Crystal, Symmetry, Case, Theory, Remark, Result, lab value
ordered HgSe₀.₅Te₀.₅ (112̄0) surface, "P3m1, No. 156", 6.7 Å slab, PBE+D3(BJ), doubtful: it includes the strain energy of another functional's geometry, surface energy 0.3 J/m2, -
diamond-cubic Ge, "Fd3̄m, No. 227", -, GFN1-xTB (tight binding), -, Hill-averaged shear modulus G_H 32.60 GPa; Hill-averaged Young's modulus 84.57 GPa; elastic stiffness coefficient c11 103.9 GPa; elastic stiffness coefficient c12 52.39 GPa; elastic stiffness coefficient c44 38.17 GPa; Hill-averaged Poisson ratio 0.297, "shear modulus 52 GPa (300 K), Young's modulus 131.6 GPa (isotropic aggregate from single-crystal elastic constants), C11 128.53 GPa (single crystal, 293 K, high purity), C12 47.7 GPa (300 K), C44 68.3 GPa (diamond, 298 K, ultrasound), Poisson's ratio 0.278 (diamond cubic, 125 to 375 K)"
MoSTe₃W, "P3̄m1, No. 164", "Bi_{Te} (site 1 of 3), sublattice concentration 1/18", rev-vdW-DF2, "doubtful: the moment doesn't fit the electron count, so bands are partly filled on this k-mesh", net magnetic moment of the simulation cell (spin only) 0.510 μ_B; largest local spin magnetic moment μ_spin 0.082 μ_B, -
α-SeSn, "Pnma, No. 62", "two-dimensional (2D) nanosheet, number of layers: 3", rev-vdW-DF2, -, "calculated direct gap E_g,dir 0.941 eV", "bulk SeSn (orthorhombic layered Pmcn, Pnma): smallest direct gap 1.05 eV (300 K, polarised white-light reflection/transmission)"
stishovite (O₂Si), "P4₂/mnm, No. 136", "(100) slab, 18.9 Å slab", PBEsol, -, IP 8.5 eV, O2Si (amorphous): ionisation energy 9.4 eV
AgBr₂Cu (112̄0) surface, "P3m1, No. 156", 6.3 Å slab, LDA, -, conduction band minimum below the vacuum level 4.2 eV, -
Pt2Mo-type Ni₂V (010) surface, "Immm, No. 71", 7.0 Å slab, PBEsol, -, avg. NN distance r_NN 2.448 Å; geometric slab thickness excluding atomic radii 5.262 Å; shortest interatomic distance 2.424 Å, -
BiSbSeTe₂, "R3m, No. 160", -, PET-MAD-S 1.6+D3(BJ) (machine-learned potential), -, lowest ω_opt(Γ) (< 0 if imaginary) 40.20 cm^-1, -